DFT results

At the DFT (LDA) level, CrHfF6 (No. 139) (ferromagnetic order) shows a net magnetization of 0.5 μ_B/atom.
According to DFT-r2SCAN, BeCu2I4 (No. 121) has a mh* (harmonic average over directions) of 0.735 m₀, a shear modulus (VRH average) of 14.64 GPa, a modulus of elasticity (Hill average) of 37.24 GPa, an elastic stiffness constant C11 of 38.89 GPa and an elastic stiffness constant C12 of 16.16 GPa.
At the DFT-PBEsol level, RuAu6Al (P4/mmm) (remark: doubtful) shows a DOS near EF (about ±0.4 eV) of 0.695 states/eV per atom.
According to DFT-r2SCAN, Pb2Sn3HgTe6 (No. 12) (-2.4% uniaxial strain parallel to [010]) has a maximum first-shell bond length around mercury of 3.309 Å and an average strain perpendicular to the loading direction of 0.860 %.
At the HISS level, Hf2InTe4 (No. 10) shows a cell volume per atom of 34 Å^3/atom.
At the DFT-r2SCAN level, Nb3WFe2 (No. 123) (ferromagnetic (100) planes stacked antiferromagnetically) shows a ρ_calc of 10.32 g cm⁻³ and an average nearest-neighbor distance of 2.704 Å.
According to vdW-DF3-opt2, C18H8N4O2 (C2/m) (at 2 GPa) has a cell volume per atom of 9 Å^3/atom. Measurements on C18H8N4O2 (C2/m) at ambient pressure find a volume of 10.04 Å³/atom (296 K, diffraction).
According to SevenNet-0 (machine-learned potential), Cd2Zn3Se5 (No. 119) has a cell volume per atom of 26 Å^3/atom.
According to GAM, LaAu2Cu2 (No. 139) (remark: doubtful: it relaxed to a cell whose proportions differ from the given one's by over 8%) has a formation enthalpy of -0.1 eV atom⁻¹.
According to DFT-r2SCAN, TaWMo2Si2Ge6 (Imm2) has a DOS near EF (about ±0.4 eV) of 0.276 states/eV per atom.
According to DFT-HSE06, InSiO3 (P-31m) has a calculated direct band gap of 3.502 eV and a mh* (harmonic average over directions) of 0.971 m₀.
At the r2SCAN+D3(BJ) level, C22H8S6 (No. 2) (remark: doubtful) shows a CBM effective mass of 8.57 m₀.
According to DFT-HSE06, Cs3Rb2CuSbAs (No. 160) has a calculated band gap of 1.5 eV.
At the DFT-r2SCAN level, CdHgZn6Te8 (Cm) shows a calculated band gap of 1.1 eV.
According to DFT (LDA), MgTi2O4 (Fd-3m) (-1.2% biaxial strain in the (111) plane) has a calculated band gap of 0.0 eV.
At the revTPSS level, ScAuGa (No. 187) shows a formation enthalpy of -0.8 eV atom⁻¹.